| Crystal | Symmetry | Theory | Remark | Result | measured |
|---|---|---|---|---|---|
| GaP | - | r2SCAN | without LO-TO splitting | maximum zone-center phonon frequency (no LO-TO splitting) 368 1/cm | highest zone-centre phonon 364.8 cm⁻¹ (far-infrared ellipsometry) |
| BrCsI2Pb perovskite | P4/mmm | PBEsol | - | density 4.855 g cm⁻³; average nearest-neighbour interatomic distance 3.284 Å; cell length a 6.273 Å; unit-cell parameter c 5.857 Å; shortest interatomic distance involving Pb 2.928 Å | - |